Computed values

r2SCAN gives Cs10Cu9Br6Cl14 (P-1) (remark: the magnetic order is undecided) a largest atomic moment of 0.32 μB, a magnetisation of 0.00 T and a lead of parallel spins over the best other order of -1 meV per magnetic atom.
r2SCAN+rVV10 gives Pb2MnNbO6 (I212121) a largest atomic moment of 2.46 μB, a magnetisation of 0.00 T, a size of the spin polarisation at Fermi level of 0.0 % and a lead of parallel spins over the best other order of -6 meV per magnetic atom.
r2SCAN+U predicts that MoCrNa2O4 (R-3m) has a largest atomic moment of 2.48 μB, a magnetisation of 0.00 T and a lead of parallel spins over the best other order of -127 meV per magnetic atom.
r2SCAN gives Al2ThLa (P21/m) a largest atomic moment of 0.21 μB, a magnetisation of 0.12 T, a size of the spin polarisation at Fermi level of 30 % and a lead of parallel spins over the best other order of 26.5 meV per magnetic atom.
r2SCAN gives Cr2TaNbO8 (P2) a largest atomic moment of 2.39 μB, a magnetisation of 0.00 T and a lead of parallel spins over the best other order of -11 meV per magnetic atom.
r2SCAN gives Be2MnO3 (Imm2) a largest atomic moment of 3.81 μB, a magnetisation of 0.00 T and a lead of parallel spins over the best other order of -246 meV per magnetic atom.
r2SCAN+U+rVV10 gives MnNaCl4 (P21/c) a largest atomic moment of 3.78 μB, a magnetisation of 0.34 T and a lead of parallel spins over the best other order of 2 meV per magnetic atom.
r2SCAN+U gives VAgF7 (Imma) a largest atomic moment of 0.46 μB, a magnetisation of 0.00 T and a lead of parallel spins over the best other order of -73 meV per magnetic atom.
r2SCAN gives HfZrTi4 (P6mm) (remark: the magnetic order is undecided) a largest atomic moment of 0.70 μB, a magnetisation of 0.04 T and a size of the spin polarisation at Fermi level of 7 %.
PBEsol predicts that MnPt3O6 (Cmmm) has a largest atomic moment of 4.01 μB, a magnetisation of 0.00 T and a lead of parallel spins over the best other order of -38 meV per magnetic atom.
PBE gives CrAgP2Se6 (C2) a largest atomic moment of 2.78 μB, a magnetisation of 0.13 T and a lead of parallel spins over the best other order of 0.0 meV per magnetic atom.
When Pd2UGe2 (I4/mmm) is measured, the ordered moment is 1.97 μB (powder, for U, 4.2 K, neutron diffraction). r2SCAN predicts that Pd2UGe2 (I4/mmm) has a largest atomic moment of 2.56 μB, a magnetisation of 0.00 T, a size of the spin polarisation at Fermi level of 0.0 % and a lead of parallel spins over the best other order of -55 meV per magnetic atom.